v2-sregTM run on Cs3H2Br in P-3m1, Ba atom occupying a Cs lattice site (next to 6 H), 1 in 12 finished: calculated width of the largest electronic gap close to E_F = 2.301 eV, calculated E_gap (HOMO-LUMO) = 0.000 eV
r2SCAN+D3(BJ) run on IrGaS in Pmn21, Cl atom occupying a S lattice site, 1 in 8 finished: calculated width of the largest electronic gap close to E_F = 0.344 eV, calculated E_gap (HOMO-LUMO) = 0.000 eV
HSE06 run on InCuHfSe3 in Cmcm, Pb atom occupying an In lattice site, 1 in 6 (remark: doubtful) finished: calculated width of the largest electronic gap close to E_F = 0.816 eV, net spin magnetic moment per cell = 1 μB
SCAN0 run on Li4Ca2MgSi2N6 in C2/m, Bi atom occupying a Si lattice site, 1 in 4 (remark: doubtful) finished: calculated width of the largest electronic gap close to E_F = 2.492 eV
r2SCAN run on Sc6AlN7 in R-3, C substituting for N (next to 6 Sc), 1 in 14 finished: calculated width of the largest electronic gap close to E_F = 0.289 eV, calculated E_gap (HOMO-LUMO) = 0.000 eV
optB88-vdW run on HfGe3Si2N8 in R3m, neutral Ge vacancy, 28-atom cell finished: calculated width of the largest electronic gap close to E_F = 1.472 eV, calculated E_gap (HOMO-LUMO) = 1.472 eV
r2SCAN run on In5GaP6 in P1, Si atom occupying a P lattice site (site 2 of 3), 1 in 18 finished: calculated width of the largest electronic gap close to E_F = 1.073 eV, calculated E_gap (HOMO-LUMO) = 0.000 eV
rVV10 run on TiS3 in P21/m, Co atom occupying a Ti lattice site, 1 in 8 (remark: doubtful: the moment doesn't fit the electron count, so bands are partly filled on this k-mesh) finished: calculated width of the largest electronic gap close to E_F = 0.400 eV, calculated E_gap (HOMO-LUMO) = 0.000 eV [lab value: undoped TiS3 (P21/m): band gap 0.9 eV (77 K, photocurrent spectroscopy)]
GW (G0W0 from r2SCAN) run on YTlSeTe in P-6m2 finished: calculated width of the largest electronic gap close to E_F = 1.610 eV, calculated E_gap (HOMO-LUMO) = 1.610 eV
HSE06 run on NiRhF6 in R-3 (remark: doubtful) finished: calculated width of the largest electronic gap close to E_F = 2.013 eV
DD-r2SCANH run on Ca3Zr3Te3S2O16 in P1, middle pair finished: calculated width of the largest electronic gap close to E_F = 4.042 eV, calculated E_gap (HOMO-LUMO) = 4.042 eV
HSE06+D3(BJ) run on Hf3SnS4Se4 in P3m1, Br substituting for S (site 2 of 4), 1 in 12 finished: calculated width of the largest electronic gap close to E_F = 1.063 eV, calculated E_gap (HOMO-LUMO) = 0.000 eV